Simulation summary

With vdW-DF-C09, we obtain for As substituting for P (site 2 of 2) in LiTiP2O7 (P21) (1 in 8) a computed largest gap near EF of 2.106 eV and a computed energy separation between the highest filled and lowest empty states of 0.000 eV.
With r2SCANh, we obtain for Ba2SeH2 (P-3m1) a computed largest gap near EF of 2.896 eV and a computed energy separation between the highest filled and lowest empty states of 2.896 eV.
Calculations on a Na dopant on a Ga site (site 1 of 2) in monoclinic Ga2S3 (25% Na doping) with N12 yield a computed largest gap near EF of 2.365 eV and a computed energy separation between the highest filled and lowest empty states of 2.365 eV. When undoped Ga2S3 (monoclinic, Cc) is measured, the band gap is 3.05 eV (single crystal, 300 K, thermoreflectance).
Calculations on Mg3Zn4Se7 (#160) with AM05 yield a computed largest gap near EF of 1.519 eV and a computed energy separation between the highest filled and lowest empty states of 1.519 eV.
With mBEEF, we obtain for a neutral missing N atom (site 3 of 3) in YSc3In2N6 (#5) (supercell size: 36 atoms) a computed largest gap near EF of 1.293 eV and a computed energy separation between the highest filled and lowest empty states of 0.000 eV.
With HSE06, we obtain for a neutral H interstitial defect in In3Al4As7 (#8) (supercell size: 42 atoms) (remark: doubtful: a missing or small moment may come from starting with too little spin, or none) a computed largest gap near EF of 1.436 eV and a computed energy separation between the highest filled and lowest empty states of 0.000 eV.
Calculations on a neutral missing Al atom (3-fold site) in LuAl3C3 (#194) (supercell size: 56 atoms) with HSE06 (remark: doubtful: a hybrid seldom loses a moment, so this one has probably kept a false state from its start) yield a computed largest gap near EF of 0.752 eV, a computed energy separation between the highest filled and lowest empty states of 0.000 eV, a net spin magnetic moment per cell of 0.000 μ_B and a highest spin magnetic moment among all atomic sites of 0.009 μ_B.
Calculations on InAlPSb (#156) with HSE06 yield a computed largest gap near EF of 0.562 eV and a computed energy separation between the highest filled and lowest empty states of 0.562 eV.
With HSE06, we obtain for a Cl dopant on a S site (next to 1 Sn and 2 Ti) in a sheet of Hf2Ti2SnS10 (1 in every 30 substituted) (remark: doubtful: the k-mesh, or the interpolation on it, may be too coarse) a computed largest gap near EF of 1.391 eV.
With B1WC, we obtain for a neutral Sb antisite on the Ga site (site 4 of 5) in Ga5P4Sb (#8) (supercell size: 30 atoms) a computed largest gap near EF of 1.020 eV and a computed energy separation between the highest filled and lowest empty states of 1.020 eV.
With HSE06, we obtain for a neutral missing Te atom (site 3 of 4) in Cd3Zn2SeTe4 (#160) (supercell size: 40 atoms) a computed largest gap near EF of 1.548 eV and a computed energy separation between the highest filled and lowest empty states of 1.548 eV.
With HSE06, we obtain for Be substituting for Ge in orthorhombic MgGeN2 (Pna21) (1 in 8) a computed largest gap near EF of 2.747 eV, a computed energy separation between the highest filled and lowest empty states of 0.947 eV, a net spin magnetic moment per cell of 2 μ_B and a highest spin magnetic moment among all atomic sites of 0.363 μ_B. Measurements on MgGeN2 (Pna21) find a band gap of 4.28 eV (film, optical transmittance).